First-principles data

LaYO3 (space group P3m1), -0.75% uniaxial strain along [0001] by SCAN → electron effective mass m* 1.00 m0
Y3Si6N11 (space group P4bm), +1% biaxial strain in the (001) plane, other dimensions held by MACE-MPA-0 (machine-learned potential) → E<sub>strained</sub> − E<sub>unstrained</sub> 2.820 meV/atom, mean in-plane normal stress in the tension-positive convention 3.667 GPa
AsI<sub>3</sub>, atomically thin sheet by LAK → conduction band minimum below the vacuum level 3.92 eV
Cd<sub>3</sub>HgSTe<sub>3</sub> (space group Ima2) by MACE-MPA-0 (machine-learned potential) → incompressibility 36 GPa
A15 Nb<sub>3</sub>Os (space group Pm-3n), under uniaxial strain of +2% in the [001] direction by TPSS → density of states within about 0.2 eV of the Fermi energy 0.677 states/eV per atom
LiAgCO3 (space group Cc) by LAK (remark: doubtful) → reciprocal of the direction-averaged inverse hole effective mass 2.078 m0
Zr<sub>2</sub>Ta<sub>3</sub>NbN<sub>6</sub> (space group P-6m2) by DFT-PBEsol → density of states within about 0.4 eV of the Fermi energy 0.284 states/eV per atom
WNbRh<sub>3</sub>Al<sub>7</sub> (space group P312) by DFT-PBE → formation energy -0.38 eV per atom
In<sub>2</sub>AlN<sub>2</sub>As (space group Pm) by DFT-PBEsol → cell volume per atom 16.9 Å³ per atom
phenacite-type Ge<sub>3</sub>N<sub>4</sub> by DFT (LDA) (remark: without LO-TO splitting) → maximum zone-center phonon frequency (no LO-TO splitting) 909 cm⁻¹; vs expt.: Ge3N4 (Fd-3m): highest zone-centre phonon = 856 cm⁻¹ (powder, Raman spectroscopy)
Ga<sub>3</sub>SbPAs (space group P3m1) by PET-OMAD-S (machine-learned potential) → cell volume per atom 23.6 Å³ per atom
CuSiP<sub>2</sub> (space group I-42d), under biaxial strain of +1.2% in the (001) plane by DFT-PBE → density of states within about 0.2 eV of the Fermi energy 0.571 states/eV per atom, E<sub>strained</sub> − E<sub>unstrained</sub> 1.628 meV/atom, mean in-plane normal stress in the tension-positive convention 1.220 GPa
Ge3SiO8 (space group C2/m) by GLLB-SC → reciprocal of the direction-averaged inverse hole effective mass 1.528 m0
TlF (space group Fm-3m) by DFT-PBEsol → lattice parameter a 5.518 Å, crystallographic density D<sub>x</sub> 8.832 g/cm3, avg. NN distance r<sub>NN</sub> 2.759 Å; vs expt.: TlF (Pbcm): density = 8.23 g/cm³ (277 K)
MgO (space group P4<sub>2</sub>/mnm) by PET-MAD-S 1.6 (machine-learned potential) → cell volume per atom 12.4 Å³ per atom; vs expt.: MgO (Fm-3m): volume = 9.33 Å³/atom (298 K, diffraction)
GeSiC<sub>2</sub> (space group P-6m2) by DFT-HSE06 → calculated minimum direct band gap 1.229 eV
rutile SnO<sub>2</sub> (space group P4<sub>2</sub>/mnm), under uniaxial strain of -3% in the [001] direction by DFT (LDA) → calculated minimum direct band gap 1.072 eV; vs expt.: unstrained SnO2 (P42/mnm): band gap = 3.6 eV (bulk)
Hf<sub>3</sub>WO<sub>8</sub> (space group P-4m2) by SCAN (remark: doubtful: it includes the strain energy of another functional's geometry) → formation energy -3.26 eV per atom
GeGa<sub>2</sub>Sb<sub>2</sub>Te<sub>7</sub> (space group P3m1) by SevenNet-0 (machine-learned potential) (remark: doubtful: it includes the strain energy of another functional's geometry) → formation energy -0.17 eV per atom
HfTi<sub>3</sub>S<sub>8</sub> (space group P-4m2) by LAK → calculated minimum direct band gap 0.577 eV
BaPbSn<sub>2</sub>O<sub>6</sub> (space group Imm2) by DFT-PBEsol → cell volume per atom 13.9 Å³ per atom
Ge5Si3 (space group P3m1), +1.5% biaxial strain in the (0001) plane by Tersoff (force field) → cell volume per atom 22.1 Å³ per atom
rock-salt CdTe by r²SCAN+D4 → cell volume per atom 27.8 Å³ per atom; vs expt.: CdTe (F-43m): volume = 34.01 Å³/atom (diffraction)
β-SnTe, under biaxial strain of +2% in the (001) plane by LAK → E<sub>strained</sub> − E<sub>unstrained</sub> 9.063 meV/atom, mean in-plane normal stress in the tension-positive convention 1.810 GPa